Simulation summary

At the optB88-vdW level, TaMo2N3 (Amm2) shows a mean density of states in a window of roughly ±0.2 eV centred on EF of 0.529 states/eV per atom.

According to DFT (PBEsol), Cu5Al3 (Cmmm) has a mean density of states in a window of roughly ±0.2 eV centred on EF of 0.178 states/eV per atom, an arithmetic mean of the Voigt and Reuss shear moduli of 60.31 GPa, a Young's modulus E in the Hill approximation of 158.4 GPa, a Poisson's ratio νH in the Hill approximation of 0.313, a polycrystalline longitudinal sound velocity of 5.770 km s⁻¹ and a transverse elastic wave velocity in the polycrystal of 3.009 km s⁻¹.

At the DFT-LDA level, Fe3Ge (Pm-3m) shows a mean density of states in a window of roughly ±0.2 eV centred on EF of 1.080 states/eV per atom, a mean carrier speed at the Fermi energy of 1.896 10⁵ m/s, a spin polarization ratio near the Fermi energy of -44.39 % and a max. atomic spin moment ms of 1.924 μB. Experiment gives it an ordered moment of 2.2 μB (for Fe, by magnetisation measurements).

According to r2SCAN meta-GGA, PtNiCuAl3 (P3m1) (+1.2% uniaxial strain parallel to [1-100]) has a mean density of states in a window of roughly ±0.2 eV centred on EF of 0.239 states/eV per atom, a direction-averaged ωp of 6.070 eV, an orientationally averaged ρλ figure of merit of 12.28 10⁻¹⁶ Ω m² and a σ_uniaxial (tensile > 0) of 1.411 GPa.